{"formula": "Ba2SrAlO", "sg": "P4/mmm", "xc": "SevenNet-l3i5 (machine-learned potential)", "volume per atom [Å^3/atom]": 32}
{"formula": "copper(II) aluminate spinel", "xc": "GGA-PBEsol", "volume per atom [Å^3/atom]": 9, "expt.": "volume = 9.33 Å³/atom (diffraction)"}
{"formula": "Nb4GeC2Sb", "sg": "P-6m2", "xc": "r²SCAN", "volume per atom [Å^3/atom]": 15}
{"formula": "AlInN₄ScY", "sg": "Cm, monoclinic", "xc": "GGA-PBEsol", "volume per atom [Å^3/atom]": 12}
{"formula": "ordered Mg₀.₅Hg₀.₂₅Zn₀.₂₅Se", "sg": "Cm, monoclinic", "xc": "GGA-PBEsol", "volume per atom [Å^3/atom]": 26}
{"formula": "ordered Nb₃Se₀.₇₅S₀.₂₅", "sg": "Fm3̄, cubic", "xc": "r²SCAN", "volume per atom [Å^3/atom]": 17}
{"formula": "ScGaN2", "sg": "Cm", "xc": "HSE", "volume per atom [Å^3/atom]": 12}
{"formula": "In2Al2As2PSb", "sg": "Cm", "xc": "GGA-PBEsol", "volume per atom [Å^3/atom]": 26}
{"formula": "ordered Zn₀.₅Cd₀.₅SnSb₂", "sg": "I4̄, tetragonal", "xc": "GAM", "volume per atom [Å^3/atom]": 36}
{"formula": "ordered W₀.₅Mo₀.₅S₂", "sg": "Cm, monoclinic", "xc": "r2SCAN+D3(BJ)", "volume per atom [Å^3/atom]": 18}
{"formula": "zirconium disilicide", "sg": "P2₁/m, monoclinic", "xc": "r²SCAN", "volume per atom [Å^3/atom]": 17, "expt.": "ZrSi2 (Cmcm): volume = 16.79 Å³/atom (diffraction)"}
{"formula": "Al₈AsIn₂N₈Sb", "sg": "P4̄, tetragonal", "xc": "PET-MAD-S 1.6 (machine-learned potential)", "volume per atom [Å^3/atom]": 14}